DFT results

PBE gives B3N2P [Imm2, orthorhombic] a shear modulus (Hill average) of 246.1 GPa and a Young's modulus (Hill average) of 561.2 GPa. PBE gives ordered Cd0.5Hg0.5Te [R3m, rhombohedral] a volume of 37 Å³ per atom. PBEsol gives ordered LuSb0.75P0.25 [Pm-3m, cubic] a bulk modulus of 74 GPa. HSEsol predicts that InGaO3 [R32, rhombohedral] has a computed smallest direct gap of 3.044 eV. In the lab, InGaO3 (β-Ga2O3 type, C2/m) shows a band gap of 3.3 eV (approximate). r2SCAN gives Ta2CAl [R-3m, rhombohedral] a volume of 15 Å³ per atom. PBE predicts that PbSiGe2 [Ima2] (C2 order) has a density of states within about 0.4 eV of the Fermi level of 0.138 states/eV per atom. WC gives perovskite-type LaRh3B ([001] axis strained uniaxially by +2.25%) a volume of 15 Å³ per atom. Experimentally, unstrained LaRh3B (Pm-3m) has a volume of 15.27 Å³/atom (diffraction). PBE predicts that ordered In0.5GaAl0.5O3 [Cm, monoclinic] ([001] axis strained uniaxially by +2%) has a volume of 12 Å³ per atom. MACE-MPA-0 (machine-learned potential) gives CoPd2Ni [P4/mmm] (+1.5% biaxial strain in the (110) plane) a volume of 14 Å³ per atom. GW (G0W0@PBE) predicts that anatase-type tin dioxide [I4_1/amd, tetragonal] ((100) in-plane biaxial strain of -3%) has a computed band gap of 3.6 eV. Experimentally, unstrained SnO2 (tetragonal) has a band gap of 3.6 eV (bulk value). PBE gives ordered Zr0.5Ti0.5S2 [P4/nbm, tetragonal] (remark: doubtful: the gap is so narrow that the bands may be inverted) a hole mass (harmonic mean over directions) of 1.224 m_e. PET-OMat-S (machine-learned potential) gives Zr5CN4 [R-3m] (+1.6% biaxial strain in the (10-10) plane) a volume of 13 Å³ per atom. MACE-MPA-0 (machine-learned potential) gives germanium [P4_32_12, tetragonal] a volume of 22 Å³ per atom. Experiment gives it a volume of 20.45 Å³/atom (diffraction). PBE predicts that Cs2CuF6 [Fm-3m] (-1% uniaxial strain along [111]) has a volume of 21 Å³ per atom. Experimentally, unstrained Cs2CuF6 (Fm-3m) has a volume of 19.41 Å³/atom (diffraction). MS2 predicts that TiCoNi2Al2 [Amm2, orthorhombic] (under an applied pressure of 8 GPa) has a computed band gap of 0.0 eV. r2SCAN predicts that iron platinum [Pm-3m, cubic] (remark: not the ground state) has a density of states within about 0.2 eV of the Fermi level of 1.079 states/eV per atom, a mean Fermi velocity of 3.828 10⁵ m/s, a spin polarisation near the Fermi level of -72.82 % and a largest spin moment on one atom of 3.195 μB. Measurements on FePt (CuAuI type, P4/mmm) find an ordered moment of 2.8 μB (for Fe, 300 K, atomically ordered).